tetragonal indium antimonate (I41md), spin polarisation off by r2SCAN -> computed smallest direct gap 1.15 eV
monoclinic LiMg8Mn2ScV3O15 (Cm) by r²SCAN+U -> largest atomic magnetic moment 4.14 μ_B, ferromagnetic stabilization energy relative to the lowest competing magnetic order -130 meV per magnetic atom
(100) tetragonal HgGeSb2 surface (I-42d) by r²SCAN+rVV10 -> surface energy per unit area 0.6 J/m^2
tetragonal Li3Y2InF12 (I41/a) by r2SCAN -> net magnetic moment μ 0.0 μB per atom
tetragonal chromium(II,III) oxide (I41/amd), double counting: following, bands: r2scan, kelvin: 600 by r²SCAN+DMFT at 600 K -> proportion of states on the magnetic ions at that gap's poorer edge 44 %
ScZrMn3Co (Amm2) by r2SCAN -> average volume per atom 16 Å3/atom
hexagonal Ag2InGe (P63/mmc) by r2SCAN -> net magnetic moment μ 0.0 μB per atom
hexagonal ErZn2 (P6/mmm) by r2SCAN -> ΔHf -0.4 eV per atom
monoclinic Pd3Ge2O5 (C2/m) by r2SCAN -> theoretical density 8.13 g/cm³, formation energy with respect to competing phases 50 meV atom⁻¹, cohesive energy (E_coh) 4.58 eV per atom, DOS at EF 0.34 per eV per atom
triclinic Cu3Si2Bi3 (P1) by r²SCAN+rVV10 -> net magnetic moment μ 0.0 μB per atom
(71-2) monoclinic Cu2MgIn2S5 surface (Cm) by r2SCAN -> surface energy per unit area 0.6 J/m^2
BiIrO3 (Cc) by r²SCAN+rVV10 -> theoretical density 10.88 g/cm³, formation energy with respect to competing phases 100 meV atom⁻¹, cohesive energy (E_coh) 4.77 eV per atom, DOS at EF 0.31 per eV per atom
cubic Fe4GaAl3 (Im-3m) by PBEsol -> largest atomic magnetic moment 0.70 μ_B, μ_0M_s 0.34 T, Fermi-level spin polarization magnitude 73 %, ferromagnetic stabilization energy relative to the lowest competing magnetic order 18 meV per magnetic atom
tetragonal Fe4Ni2Pt (P4/mmm) by r2SCAN -> average volume per atom 13 Å3/atom
orthorhombic LaSc2Ge3 (Pnma) by r2SCAN -> theoretical density 5.63 g/cm³, formation energy with respect to competing phases 124 meV atom⁻¹, cohesive energy (E_coh) 4.74 eV per atom, DOS at EF 0.55 per eV per atom
B20 manganese monosilicide (P213) by r2SCAN -> ΔHf -0.3 eV per atom [lab value: formation enthalpy = -14.48 kcal/mol, or -0.314 eV/atom (298 K)]
hexagonal Ba6Hf3TaMoTcO18 (P63mc) by r2SCAN -> ΔHf -3.2 eV per atom
tetragonal Ti5Mn4Al (P4/m) by r2SCAN -> average volume per atom 14 Å3/atom
triclinic Cs4K4CrO5(N3)3F (P1) by HSE06 -> computed band gap Eg 1.6 eV
tetragonal Sc2FeRh4AlB2 (P4/mmm) by r2SCAN -> largest atomic magnetic moment 2.21 μ_B, μ_0M_s 0.19 T, Fermi-level spin polarization magnitude 25 %, ferromagnetic stabilization energy relative to the lowest competing magnetic order 7 meV per magnetic atom
monoclinic Cu3HgMnSbO6 (C2) by r²SCANh -> average volume per atom 14 Å3/atom
orthorhombic vanadium sesquioxide (Pna21) by r²SCAN+U (remark: not an altermagnet) -> spin polarisation of the current along its most favourable direction 0.00 %, maximum altermagnetic splitting ΔE_max 0.00 eV, average altermagnetic (AM) splitting of opposite-spin bands 0.000 eV
monoclinic ScB3S6 (P2/m) by r²SCAN+rVV10 -> ΔHf -0.7 eV per atom
NiAs-type vanadium monotelluride, transition: Néel by HSE06 fit to orders, Monte Carlo -> Néel point from a fit to magnetic orders with the HSE06 hybrid functional 540 K
monoclinic CuGaAl2O5 (P21/m) by r2SCAN -> ΔHf -2.5 eV per atom
orthorhombic CaFe2ScN3 (Pmmn) by r2SCAN -> average volume per atom 12 Å3/atom
triclinic lanthanum nickel manganite (P-1) by r²SCAN+U -> net magnetic moment μ 0.2 μB per atom [lab value: La2NiMnO6 (B-site ordered monoclinic double perovskite, P21/c): saturation moment per atom = 0.425 μB (ceramic, 10 K, SQUID-VSM magnetometry)]
orthorhombic rubidium tetrafluoroborate (Pnma) by G₀W₀@r²SCAN -> computed direct–fundamental quasiparticle gap difference (G₀W₀, electron–hole interaction neglected) 0.03 eV
tetragonal MoCo (P4/mmm) by r2SCAN -> theoretical density 9.78 g/cm³, formation energy with respect to competing phases 100 meV atom⁻¹, cohesive energy (E_coh) 5.08 eV per atom, DOS at EF 0.48 per eV per atom
(01-12) rhombohedral PtGaAl surface (R-3m) by r2SCAN -> surface energy per unit area 1.1 J/m^2
cubic TcFeRuSi (F-43m) by r2SCAN -> B0 267 GPa
LuFeGe2 (Cmcm), (150) surface, no spin by PBEsol -> surface energy per unit area 1.2 J/m^2